First-principles data

Q: What does PBE give for GdPtHgMg (space group F-43m, #216) (at 1.5 GPa)?
A: The magnetic moment per atom is 1.8 μ_B/atom.

Task: estimate the LDA result for nickel.
Answer: magnetic moment per atom 0.6 μ_B/atom
Experimentally, Ni (Fm-3m) has a saturation moment per atom of 0.61 μB (fcc).

Task: estimate the PBE result for V3Co4NiSi4 (space group Pm, #6) (biaxially strained by -0.8% in the (001) plane).
Answer: magnetic moment per atom 0.1 μ_B/atom

Q: What does PBE give for a sheet of RuFeCS?
A: The magnetic moment per atom is 0.2 μ_B/atom.

Task: estimate the PBEsol result for L10 NiFe (biaxially strained by -3% in the (001) plane).
Answer: magnetic moment per atom 1.5 μ_B/atom
In the lab, unstrained Fe0.5Ni0.5 (alloy, Fm-3m) shows a saturation moment per atom of 1.56 μB (single crystal, 300 K, disordered, volume magnetization).

Q: What does PBE+D3(BJ) give for Co5BiO12 (space group C2/m) (remark: doubtful)?
A: The magnetic moment per atom is 0.1 μ_B/atom.

Task: estimate the optB86b-vdW result for FeCoNi2 (space group Pmm2, #25) (-0.5% [001] uniaxial strain).
Answer: magnetic moment per atom 1.3 μ_B/atom

Task: estimate the r²SCAN+rVV10 result for SbVSe4 (space group P3m1, #156).
Answer: magnetic moment per atom 0.2 μ_B/atom

Task: estimate the rev-vdW-DF2 result for CrSSe (space group P3m1, #156).
Answer: magnetic moment per atom 0.7 μ_B/atom

Q: What does PBE give for AgCo7O8 (space group R-3m) (+3% uniaxial strain along [0001], other dimensions held)?
A: The magnetic moment per atom is 0.0 μ_B/atom.

Q: What does AM05 give for L10 PtFe (space group P4/mmm)?
A: The magnetic moment per atom is 1.6 μ_B/atom.
In experiments on it, the net moment is 1.7 μB/atom.

Q: What does PBEsol give for a 2D slab of chromium ditelluride?
A: The magnetic moment per atom is 0.0 μ_B/atom.